AM05 gives Co2Ni3Cu2 [R3m, no. 160] (under biaxial strain of -2% in the (0001) plane) an electronic density of states near the Fermi level (within about 0.2 eV) of 1.006 states/eV per atom, a spin polarization around the Fermi energy of -64.09 % and a largest atomic spin magnetic moment of 1.695 μB. r²SCAN predicts that Pb2ZrHfO6 [Pmm2] (-1% biaxial strain in the (001) plane) has a V/N of 14 Å³ per atom. GGA-PBE predicts that MnFe2Ni3 [P2/m, no. 10] has a formation enthalpy of 0.0 eV/atom. GGA-PBEsol predicts that KCuH2O2 [C2, no. 5] has an a of 7.234 Å, a unit cell dimension c of 3.973 Å, a D_calc of 2.748 g cm⁻³, a mean nearest-neighbour distance of 1.401 Å and an angle between the a and c axes of the conventional cell of 107.6 deg. GGA-PBEsol predicts that C49 HfGe2 ([010]–[001] shear strain: +3%) has an electronic density of states near the Fermi level (within about 0.2 eV) of 0.256 states/eV per atom, an energy difference ΔE with respect to the unstrained lattice of 3.538 meV/atom and a shear component of the stress tensor of 2.242 GPa. MACE-MPA-0 (machine-learned potential) gives Rb4SeS4 [P-43m, no. 215] a bulk modulus B_0 of 13 GPa. PET-OMat-S (machine-learned potential) predicts that InGaAsSb [R3m, no. 160] (keeping the InGaPSb lattice) (remark: without LO-TO splitting) has a top zone-centre optical mode of 247 cm⁻¹. MACE-MPA-0+D3(BJ) (machine-learned potential) predicts that 1T-SnSe2 [P-3m1, no. 164] (under biaxial strain of -1% in the (0001) plane) has an energy difference ΔE with respect to the unstrained lattice of 1.936 meV/atom and an average in-plane stress (tensile positive) of -1.228 GPa. HSE06@PBE predicts that BaFCl [P4/nmm, no. 129] (keeping the PbFCl lattice) has a calculated E_g^dir of 6.491 eV. DFT-LDA predicts that GeBi2Te4 [R3m, no. 160] has a V/N of 31 Å³ per atom. Measurements on GeBi2Te4 (R-3m) find a volume of 29.61 Å³/atom (diffraction). GGA-PBEsol gives Pb2NiWO6 [Fm-3m, no. 225] (+2% strain applied along the [001] axis) (remark: doubtful) an effective mass of electrons of 0.71 m₀. GGA-PBE gives Mg3ZnO4 [Pm-3m, no. 221] (-3% strain applied along the [111] axis) an a of 4.248 Å, a D_calc of 4.386 g cm⁻³, a mean nearest-neighbour distance of 2.124 Å, a minimum first-shell distance around Mg of 2.124 Å, a distance from Mg to its farthest first-shell neighbor of 2.124 Å and an average strain perpendicular to the loading direction of 0.613 %.